First-principles data

Q: What does DFT-PBE give for ordered Ga0.5Al1.5O3 in R3, no. 146 (+0.8% (0001) biaxial strain)?
A: The mean electron effective mass is 0.36 m_e.

Task: estimate the HSE06@PBE result for Cs2SnBr3I3 in R3m (-2% biaxial strain in the (11-20) plane).
Answer: calculated band gap 1.3 eV
Measurements on unstrained Cs2SnBr3I3 (cubic, Fm-3m) find a band gap of 1.43 eV.

Task: estimate the DFT-PBEsol result for InAu2PbSn2 in R3m.
Answer: density of states within about 0.2 eV of the Fermi level 0.362 states/eV per atom

Q: What does DFT-PBEsol give for KLiTaNbO6 in R3?
A: The density is 5.657 g/cm³, the mean distance to the nearest neighbour is 1.996 Å, the lattice constant a is 5.519 Å, the lattice constant c is 13.88 Å and the mean distance from the K site to its 6 nearest neighbours is 2.677 Å.

Q: What does DFT-r2SCAN give for Y2ScInN4 in Cccm?
A: The energy relative to the I-4m2 order is -5.030 meV/atom.

Task: estimate the DFT-PBEsol result for Pb2AsTaO6 in Amm2 (-2% uniaxial strain along [001]).
Answer: lattice constant a 8.181 Å, lattice constant b 5.786 Å, lattice constant c 6.070 Å, density 8.856 g/cm³, mean distance to the nearest neighbour 1.962 Å and shortest distance from As to its first shell of neighbours 1.795 Å

Task: estimate the DFT-PBEsol result for bismuth in Pm-3m, no. 221 (under 10 GPa pressure).
Answer: mean Fermi velocity 18.64 10⁵ m/s

Task: estimate the PET-MAD-S 1.6 (machine-learned potential) result for MoGeSi in I4mm, no. 107 (+3% (001) biaxial strain).
Answer: energy relative to the unstrained cell 34.12 meV/atom and mean in-plane stress, positive in tension 12.35 GPa

Task: estimate the revPBE+D3(BJ) result for SrSn2As2 in R-3m, no. 166 (+1.6% (0001) biaxial strain, out-of-plane dimension fixed) (remark: without LO-TO splitting).
Answer: highest zone-center phonon frequency 191 cm-1

Task: estimate the PBE0 result for Na2FeO3 in Cmc2_1, no. 36 (+1% (001) biaxial strain).
Answer: net magnetic moment 0.0 μB/atom

Task: estimate the DFT-PBEsol result for HfSn2SiO8 in Cmmm, no. 65.
Answer: lattice constant a 6.530 Å, lattice constant b 6.586 Å, lattice constant c 6.178 Å, density 7.149 g/cm³, mean distance to the nearest neighbour 1.915 Å and shortest distance from Sn to its first shell of neighbours 2.050 Å

Task: estimate the HSE06@PBE result for an isolated sheet of GeBrI.
Answer: calculated band gap 3.1 eV

Q: What does CHGNet 0.3.0+D3(BJ) (machine-learned potential) give for WS2 in P63/mmc (-1% biaxial strain in the (0001) plane)?
A: The volume is 18 Å³/atom.
When unstrained WS2 (P63/mmc) is measured, the volume is 17.68 Å³/atom (diffraction).

Q: What does DFT-PBEsol give for an isolated sheet of Cr4S3OBr4 (under an in-plane biaxial strain of +0.5%) (remark: doubtful)?
A: The electron affinity is 5.3 eV.

Task: estimate the DFT-HSE06 result for Ba4Ti2PtO10 in Cmce, no. 64 (+1% uniaxial strain parallel to [010]).
Answer: calculated band gap 3.7 eV

Task: estimate the MACE-MPA-0 (machine-learned potential) result for W2MoSi6 in C222, no. 21 (+0.75% (001) biaxial strain).
Answer: lowest optical phonon at the zone centre (negative if imaginary) 121.8 cm⁻¹